Li3B2N2 (Immm, No. 71) / RPA on RPBE's orbitals, for r2SCAN+rVV10's lowest face / surface energy by the RPA 0.49 J/m²
CoNi2OsIr2Pt4 (P4mm) / r²SCAN / volume 14 Å³/atom
sillenite-type Bi12SiO20 / r²SCAN / volume 16 Å³/atom; vs measured: volume = 15.63 Å³/atom (diffraction)
Ba13B66 (P4/mmm, No. 123) / r2SCAN+rVV10 / volume 12 Å³/atom
Fe3Ta2Si (P6_3/mmc, No. 194) / r²SCAN / mean energy of a set of vacancies 2.66 eV
Ti2SnMoP6O24 (R3, No. 146) / r2SCAN+U+rVV10 / volume 13 Å³/atom
Sc3Ag4LaS8(10-10) (P3m1, No. 156) / r²SCAN / surface energy 0.6 J/m2
HgPt6Pd2BaSi8 (P1, No. 1) / r²SCAN / density 9.93 g/cm³ / energy above competing phases 31 meV/atom / cohesive energy 5.25 eV/atom / states at Fermi level 0.16 per eV per atom
ReTaO6 (P4/n, No. 85) / r2SCAN+rVV10 / density 7.16 g/cm³ / energy above competing phases 13 meV/atom / cohesive energy 6.46 eV/atom
ordered K0.5Li0.5C (Pmmn, No. 59) / the study of doping limits (r2SCAN, against HSE06's band edges) / p-type doping limit above the valence-band top 2.75 eV / n-type doping limit below the conduction-band bottom 0.77 eV
ReMo6Nb11O48 (P1, No. 1) / HSE / formation energy -2.4 eV/atom
AgZnTe2 (I-42d), (112) surface / r²SCAN / surface energy 0.2 J/m2
Mg3Ni2 (P4/mbm) / r²SCAN / bulk modulus 74 GPa
Cu3PSeS3 (Pmn2_1, No. 31) / r2SCAN+rVV10 / density 4.67 g/cm³ / energy above competing phases 13 meV/atom / cohesive energy 3.80 eV/atom
PtThSi (I4_1md, No. 109) / r²SCAN / bulk modulus 148 GPa
Ga3Hg2La(021) (Cmcm, No. 63) / r²SCAN / surface energy 0.6 J/m2
La5YO14N2 (P-1, No. 2) / r²SCAN / net magnetic moment 0.0 μB/atom
BiV44 (I4/mmm, No. 139) / a learned potential, on a structure that the potential relaxed and DFT didn't / volume by a learned potential, on a structure that it relaxed and DFT didn't 13.84 Å³ per atom / formation energy by a learned potential, on a structure that it relaxed and DFT didn't 0.001 eV per atom / energy above rivals by a learned potential, on a structure that it relaxed and DFT didn't 1 meV per atom
TaNi4Bi (P4/nmm) / r2SCAN, for its lowest face / surface energy 0.12 J/m² / work function 3.85 eV
V6Ni4Ca5O24 (I4_122, No. 98) / r2SCAN+U+rVV10 (remark: the magnetic order is undecided) / largest atomic moment 1.68 μB / magnetisation 0.00 T / lead of parallel spins over the best other order -1 meV per magnetic atom
Co2FeTi (P4/mmm, No. 123) / r²SCAN / volume 12 Å³/atom
MgO (P6_3/mmc, No. 194) / r²SCAN / density 3.57 g/cm³ / energy above competing phases 81 meV/atom / cohesive energy 5.17 eV/atom; vs measured: MgO (Fm-3m): cohesive energy = 1000 kJ/mol, or 5.182 eV per atom (enthalpy of atomization); MgO (periclase, Fm-3m): density = 3.58 g/cm³ (298 K)
Ti3O4 (Pm-3m, No. 221) / r2SCAN+rVV10 / net magnetic moment 0.0 μB/atom
IrPrGe (P4/nmm, No. 129) / r²SCAN / density 10.46 g/cm³ / states at Fermi level 0.38 per eV per atom
HfSc4Pb2O12 (P1, No. 1) / r²SCAN / net magnetic moment 0.0 μB/atom
TlRb3F4 (Pm-3m, No. 221) / a fit to the RPA's screening (on r2SCAN's bands) / inverse range of the screening 1.29 Å⁻¹
Ni9Y2B (P6/mmm, No. 191), elements: metals / r²SCAN / energy of the cheapest swap of two unlike atoms 1.76 eV
YTbF6 (P321, No. 150) / HSE (remark: 4f levels left out) / calculated least direct gap 10.12 eV
W3Ni2CaBa6O18 (P-3m1, No. 164) / HSE / calculated least direct gap 4.19 eV
Ca2Pt(OH)2S2 (C2/m) / HSE / calculated least direct gap 2.85 eV
Cu5Pt6As (Immm, No. 71) / r²SCAN / volume 14 Å³/atom
Sc14K4Se21 (C2/m, No. 12) / r²SCAN / formation energy -1.9 eV/atom